compound & space group & functional & remark & result & measured \\
\hline
iseite (Mn₂Mo₃O₈) & - & AM05 & - & average volume per atom 11.2 Å³ per atom & volume = 11.50 Å³/atom (diffraction) \\
Zn3P2S8 & P-4n2 & r2SCAN & - & average volume per atom 21.4 Å³ per atom & volume = 21.31 Å³/atom (diffraction) \\
rhombohedral bismuth triselenide & R3̄m & PBE+D3 & - & lattice parameter a 4.142 Å; cell parameter along the c axis 28.552 Å & a = 4.14, c = 28.59 Å \\
PrScO3 & Pnma & HSE06+D3 & 4f levels left out & theoretical energy gap 6.17 eV & band gap = 4.74 eV \\
W5B21 & P63/m & r2SCANh & - & K0 301 GPa & - \\
kyawthuite (bismuth antimonate) & - & r2SCAN0 & - & lattice parameter a 11.991 Å; b 4.871 Å; cell parameter along the c axis 5.460 Å; β angle 104.71 deg & b = 4.878 Å (single crystal, single-crystal XRD, on the paper's own axes) \\
TlAgTe₂ & I4̄m2 & B3LYP & - & enthalpy of formation -0.02 eV per atom & formation enthalpy = -71.51 kJ/mol (298 K, EMF) \\
AgSbO3 & Fd-3m & BEEF-vdW & - & enthalpy of formation -0.98 eV per atom & - \\
orthorhombic antimony(III) selenide & Pnma & PET-MAD (a learned potential that was trained on r2SCAN), at its own relaxed structure and not DFT's & - & enthalpy of formation -0.28 eV per atom & formation enthalpy = -127.7 kJ/mol, or -0.2647 eV/atom (298 K) \\
PdSe & P42/mbc & PBE0 & - & theoretical energy gap 1.52 eV & PdSe (B34, P42/m): band gap = 0.2 eV (polycrystal, thermal gap, n-type) \\
hexagonal FeGe & P6/mmm & revPBE & in its own antiferromagnetic order & magnetic moment 0.00 μ_B/atom & FeGe (cubic B20, P213): saturation moment per atom = 0.5 μB \\
BaLa₂ZnO₅ & I4/mcm & PBE & - & electronic part of the relative permittivity (εel) 4.80 & - \\
CsCl-type YMg & - & r2SCAN+D4 & - & elastic modulus C33 59.8 GPa; elastic modulus C44 44.4 GPa; elastic modulus C66 44.4 GPa & C44 = 39 GPa \\
CeRhAs & Pnma & BLYP & - & average volume per atom 21.9 Å³ per atom & volume = 19.92 Å³/atom (diffraction) \\
RbSc(SeO3)2 & P63mc & PBEsol & - & theoretical energy gap 4.22 eV & optical gap = 4.9 eV (298 K, UV-vis diffuse reflectance) \\
YIG (yttrium iron garnet) & - & HSE06 & of the electrons alone, at long wavelengths & refractive index n 2.14; optical anisotropy Δn 0.000 & refractive index = 2.22 (single crystal, at 1153 nm) \\